rock-salt lithium chloride was studied in PBE, where its elastic stiffness constant C44 equals 25.06 GPa, its Poisson's ratio (Voigt–Reuss–Hill average) equals 0.235, its polycrystalline longitudinal sound velocity equals 5.363 km/s, its transverse wave speed cT in a polycrystalline solid equals 3.154 km/s and its θD^el equals 404.6 K. In the lab, it shows a C44 of 24.95 GPa (single crystal, 300 K), a Poisson's ratio of 0.248 (NaCl structure, polycrystal, 298 K, Voigt-Reuss-Hill average of single-crystal constants, from single-crystal elastic constants), a longitudinal speed of sound of 5.17 km/s (rock salt, 300 K, Hill average of measured single-crystal constants, ultrasonic pulse), a transverse speed of sound of 3.052 km/s (rock salt, 295 K, Hill average of measured single-crystal constants, ultrasonic pulse) and a Debye temperature of 422 K (calorimetric, limit T to 0 K). Within MACE-MPA-0 (machine-learned potential), RbO3Br (R3m, no. 160) (remark: doubtful: it relaxed to a cell whose proportions differ from the given one's by over 8%) is found to have an elastic stiffness constant C44 of 10.41 GPa, a Poisson's ratio (Voigt–Reuss–Hill average) of 0.260, a polycrystalline longitudinal sound velocity of 2.940 km/s, a transverse wave speed cT in a polycrystalline solid of 1.674 km/s and a θD^el of 202.5 K. Within PBEsol, wurtzite HgTe (P63mc) is found to have an elastic stiffness constant C44 of 11.44 GPa, a Poisson's ratio (Voigt–Reuss–Hill average) of 0.351, a polycrystalline longitudinal sound velocity of 2.756 km/s, a transverse wave speed cT in a polycrystalline solid of 1.319 km/s and a θD^el of 135.5 K. In experiments on HgTe (F-43m), the Poisson's ratio is 0.344 (isotropic average of measured elastic constants) and the longitudinal speed of sound is 2.76 km/s (298 K). In experiments on HgTe (cubic, F-43m), the Debye temperature is 143 K. TaMo2N3 (P-62m, no. 189) was studied in MACE-MPA-0 (machine-learned potential), where its elastic stiffness constant C44 equals 147.3 GPa, its Poisson's ratio (Voigt–Reuss–Hill average) equals 0.316, its polycrystalline longitudinal sound velocity equals 7.529 km/s, its transverse wave speed cT in a polycrystalline solid equals 3.909 km/s and its θD^el equals 598.6 K. Within PBE, B2 RuGa (Pm-3m, no. 221) (with the lattice vectors of RuAl) is found to have an elastic stiffness constant C44 of 121.7 GPa, a Poisson's ratio (Voigt–Reuss–Hill average) of 0.306, a polycrystalline longitudinal sound velocity of 5.872 km/s, a transverse wave speed cT in a polycrystalline solid of 3.103 km/s and a θD^el of 433.2 K. TaWMo2 (Fm-3m) was studied in PBEsol, where its elastic stiffness constant C44 equals 105.9 GPa, its orientationally averaged unscreened plasma frequency equals 7.611 eV, its directionally averaged resistivity–mean free path product equals 7.322 10⁻¹⁶ Ω m², its Poisson's ratio (Voigt–Reuss–Hill average) equals 0.304, its polycrystalline longitudinal sound velocity equals 5.508 km/s and its transverse wave speed cT in a polycrystalline solid equals 2.922 km/s. Within PET-MAD-S 1.6 (machine-learned potential), TaVC (P3m1) is found to have an elastic stiffness constant C44 of 77.37 GPa, a Poisson's ratio (Voigt–Reuss–Hill average) of 0.275, a polycrystalline longitudinal sound velocity of 5.896 km/s, a transverse wave speed cT in a polycrystalline solid of 3.284 km/s and a θD^el of 470.8 K. half-Heusler TiNiSi was studied in PBEsol, where its elastic stiffness constant C44 equals 109.2 GPa, its Poisson's ratio (Voigt–Reuss–Hill average) equals 0.255, its polycrystalline longitudinal sound velocity equals 7.564 km/s, its transverse wave speed cT in a polycrystalline solid equals 4.341 km/s and its θD^el equals 595.9 K. Within PBEsol, B2 CoAl (Pm-3m) (at 6 GPa) is found to have an elastic stiffness constant C44 of 168.3 GPa, a Poisson's ratio (Voigt–Reuss–Hill average) of 0.252, a polycrystalline longitudinal sound velocity of 7.764 km/s, a transverse wave speed cT in a polycrystalline solid of 4.470 km/s and a θD^el of 666.2 K. When CoAl (Pm-3m) at ambient pressure is measured, the Debye temperature is 630 K (calorimetric, adiabatic low-temperature calorimetry). Ni3Pb2O2 (R-3m, no. 166) was studied in PET-OMAD-S (machine-learned potential), where its elastic stiffness constant C44 equals 41.34 GPa, its Poisson's ratio (Voigt–Reuss–Hill average) equals 0.276, its polycrystalline longitudinal sound velocity equals 3.475 km/s, its transverse wave speed cT in a polycrystalline solid equals 1.932 km/s and its θD^el equals 256.7 K. graphite (C) (P63/mmc) (+1% biaxial strain in the (0001) plane) was studied in rev-vdW-DF2, where its elastic stiffness constant C44 equals 10.98 GPa, its energy relative to the unstrained structure equals 6.277 meV atom⁻¹, its average in-plane stress (tensile positive) equals 11.87 GPa and its Poisson's ratio (Voigt–Reuss–Hill average) equals 0.180. Experiment gives unstrained C (graphite, P63/mmc) a C44 of 4.5 GPa (single crystal, 293 K) and a Poisson's ratio of 0.31 (polycrystal, 298 K, isotropic graphite, extrapolated to zero porosity). InAl2P2N (P3m1, no. 156) was studied in PBEsol, where its elastic stiffness constant C44 equals 37.13 GPa, its Poisson's ratio (Voigt–Reuss–Hill average) equals 0.297, its empirical-model Hv equals 6.814 GPa, its polycrystalline longitudinal sound velocity equals 6.542 km/s, its transverse wave speed cT in a polycrystalline solid equals 3.516 km/s and its θD^el equals 441.5 K.